Calculated properties

When hexagonal close-packed Ti is calculated with MEAM (force field), the volume per atom is 18 A^3/atom. In experiments on it, the volume is 17.66 Å³/atom (diffraction).

We ran DFT (LDA) on Ca2Hf3O8 (C2/m) (remark: doubtful) and found that its orientationally averaged effective hole mass (harmonic average) is 1.892 m_0.

We ran MACE-MPA-0 (machine-learned potential) on Sc2PBi (P6_3/mmc) (P = 0.5 GPa) and found that its volume per atom is 22 A^3/atom.

We ran hybrid DFT (HSE06) on Y4AsBiSb2 (Cmmm) and found that its density of electronic states g(E) within roughly 0.2 eV on either side of the Fermi level is 0.093 states/eV per atom.

We ran LAK on PtNiSi (F-43m) and found that its volume per atom is 14 A^3/atom.

We ran rVV10 on VSn2Se4Te2 (C2/m) (on the lattice of VPt2Se4Te2) and found that its calculated electronic band gap is 0.0 eV.

When BaAu2P2 (P21/m) is calculated with hybrid DFT (HSE06), the density of electronic states g(E) within roughly 0.2 eV on either side of the Fermi level is 0.364 states/eV per atom.

We ran PET-OMAD-S (machine-learned potential) on Pt6SiGe3 (C2/m) (ε_[100] = -0.8%, uniaxial) (remark: without LO-TO splitting) and found that its highest phonon wavenumber at q = 0 (without LO–TO splitting) is 270 cm^-1.

When CdZn5Te6 (P-4m2) is calculated with DFT-PBEsol (remark: without LO-TO splitting), the highest phonon wavenumber at q = 0 (without LO–TO splitting) is 197 cm^-1.

We ran DFT (r2SCAN) on PdMgSn (F-43m) and found that its volume per atom is 21 A^3/atom.

We ran DFT-PBEsol on CaCuF6 (R-3) (biaxially strained by +0.8% in the (0001) plane) and found that its near-EF spin polarization is 99.98 %, its maximum atom-resolved spin moment is 0.518 Bohr magnetons, its E_strained − E_unstrained is 0.155 meV/atom and its average in-plane stress (σxx + σyy)/2 (tensile > 0) is 0.162 GPa.

When BaZrCu (P4/nmm) is calculated with hybrid DFT (HSE06), the density of electronic states g(E) within roughly 0.2 eV on either side of the Fermi level is 0.990 states/eV per atom.

When CsSrBiBr6 (P312) is calculated with PET-OMat-S+D3(BJ) (machine-learned potential), the K0 is 10 GPa.

We ran PET-MAD-S 1.6 (machine-learned potential) on MgCd2ZnTe4 (Pmm2) and found that its K0 is 39 GPa.

When Sb2Te3 (I4_1md) (lattice fixed to that of In2Te3) is calculated with DFT-PBEsol, the lowest optical-branch frequency at the BZ center (negative for an imaginary mode) is -53.93 cm^-1.

When BaNbRhAs2 (I-4m2) is calculated with r2SCAN-L (remark: doubtful: it includes the strain energy of another functional's geometry), the E_f is -0.9 eV per atom.

When LiCd2GaS4 (I-42m) (biaxially strained by -1.5% in the (001) plane) is calculated with hybrid DFT (HSE06), the cell length a is 5.667 angstrom, the lattice constant c is 11.23 angstrom, the crystallographic density Dx is 3.956 g/cm³, the average nearest-neighbor distance ⟨dNN⟩ is 2.370 angstrom, the largest S–ligand distance in the first coordination shell is 2.530 angstrom and the strain component in the direction normal to (001) is 1.931 %.

We ran DD-PBE0 on Ga2AlP2As (Cm) (ε = +1.6% along [100], all other strain components zero) and found that its calculated direct band gap is 1.871 eV.

We ran DFT-PBEsol on Ca2PdCuP2 (P-6m2) and found that its E_f is -1.0 eV per atom.

We ran AFQMC on InAl3SbAs3 (Pm) and found that its cohesive energy (E_coh) is 3.586 eV per atom.

We ran hybrid DFT (HSE06) on ScSnTe (P4/nmm) (at 1 GPa) and found that its density of electronic states g(E) within roughly 0.2 eV on either side of the Fermi level is 0.351 states/eV per atom.

We ran mBEEF on beta-NiAl and found that its calculated electronic band gap is 0.0 eV. Experimentally, it has a band gap of 0 eV (CsCl structure, metallic, no gap).

When CdAs2 (I4_122) (ε_[110] = -0.75%, uniaxial) is calculated with hybrid DFT (HSE06), the mean transverse normal strain is 0.135 %.

When Cs4Cd2SnSi (Amm2) is calculated with OFR2 (remark: doubtful: the gap is so narrow that the bands may be inverted), the electron effective mass m* is 0.40 m_0.